compound	symmetry	case	method	remark	result	measured
spinel cadmium indate	-	-	PBEsol	-	lowest optical phonon frequency at Γ (imaginary shown as negative) 82.32 cm^-1; Tr(κ_L)/3 at 300 K 15.21 W m-1 K-1; average κ_L at 300 K (isotopically pure) 15.33 W m-1 K-1	-
CClN	Pmmn	at 1.5 GPa	PET-OMAD-S+D3(BJ) (machine-learned potential)	-	V/N 17 Å³/atom	CClN (Pmmn) at ambient pressure: volume 21.63 Å³/atom (diffraction)
monoclinic TaNO	C2/m	-2.4% isotropic strain within the (001) plane	r2SCAN+D3(BJ)	-	lowest optical phonon frequency at Γ (imaginary shown as negative) 83.97 cm^-1; average high-frequency dielectric constant 6.637; zero-frequency electronic refractive index (directional average) 2.576	-
D022 Ni3V	-	-	r2SCAN	-	lowest optical phonon frequency at Γ (imaginary shown as negative) 213.8 cm^-1	-
tetragonal AlNbO4 (aluminum niobate)	I-4m2	initial symmetry I-4m2	r2SCAN	doubtful	effective mass of electrons 0.58 m0	-
tetragonal Ag4NiZn3 intermetallic	P4/mmm	-	HSE06	doubtful: it includes the strain energy of another functional's geometry	ΔH_f 0.1 eV/atom	-
MgCdZn3S5	R3m	-	r2SCAN	-	ΔH_f -1.1 eV/atom	-
tetragonal Mg3Sc2Au2Zn intermetallic	P-4m2	-	PBEsol	-	lowest optical phonon frequency at Γ (imaginary shown as negative) 41.78 cm^-1	-
tetragonal silver mercury selenide Ag2HgSe4	I4_1/a	-	HSE06	-	V/N 25 Å³/atom	-
monoclinic PtSn2S4Se2	C2/m	+1% isotropic strain within the (100) plane	r2SCAN50	-	theoretical direct band gap 3.929 eV	-
tetragonal MgAl4 intermetallic	I4/m	-	BLYP	-	electronic density of states near the Fermi level (within about 0.2 eV) 0.454 states/eV per atom	-
monoclinic cesium zinc tin telluride Cs2Zn2SnTe4	C2/m	-	PBEsol	doubtful	static k value 20	-
cubic Be4S3O	P-43m	-	r2SCAN+D4	-	average high-frequency dielectric constant 4.820; zero-frequency electronic refractive index (directional average) 2.195; birefringence Δn (n_e − n_o) 0.000	-
rhombohedral barium lead telluride BaPbTe2	R3m	-	PET-MAD-S 1.6 (machine-learned potential)	-	V/N 39 Å³/atom	-
orthorhombic cesium zinc silicide Cs2ZnSi	Cmcm	-	PBEsol	doubtful	effective mass of electrons 0.40 m0	-
Zn2Pb2SeS3	Pm	-	SevenNet-0 (machine-learned potential)	without LO-TO splitting	top zone-centre optical mode 279 cm^-1	-